Calculated properties

r2SCAN run on cubic ScZrRu2(331) surface in #225 finished: surface energy = 2.46 J/m²
r2SCAN run on orthorhombic barium disilicide finished: magnetic moment = 0.00 μB per atom
r2SCAN run on Ni9CdInSnN3 in R3m finished: formation energy = 0.04 eV per atom
r2SCAN+U+rVV10 with independent particles and HSE06's gap run on ThTaMoO6 in Pna21, gap: HSE06, wavelength: 589, thickness: 500 finished: spread of the onset of absorption between polarisations = 0.12 eV, absorption coefficient at 589 nm = 0.00 per μm, limiting solar efficiency of a film 500 nm thick = 4.3 %, electronic permittivity by independent particles = 5.06, Abbe number = 15.8
HSE06 run on Ho2V2O7 in Fd-3m finished: volume = 11.2 Å³ per atom
r2SCAN+rVV10 run on chalcopyrite silver gallium telluride finished: calculated band gap = 0.75 eV; vs expt.: band gap = 1.15 eV
r2SCAN+rVV10 run on tetragonal Pb9TiO11 in #75 finished: volume = 18.1 Å³ per atom
r2SCAN+D4 run on orthorhombic FrSiON in #64 finished: formation energy = -1.65 eV per atom
r2SCAN run on monoclinic Lu3C2(40-1) surface in #12 finished: work function = 3.15 eV
r2SCAN run on tetragonal Sc3Al in #123 finished: volume = 22.4 Å³ per atom
r2SCAN run on hexagonal Zr6SiSb2 in #174 finished: bulk modulus = 121 GPa
r2SCAN run on cubic V6Ni16Si7B in #225, treated as non-magnetic finished: density = 7.32 g/cm³, cohesive energy = 5.22 eV/atom, states at Fermi level = 0.915 per eV per atom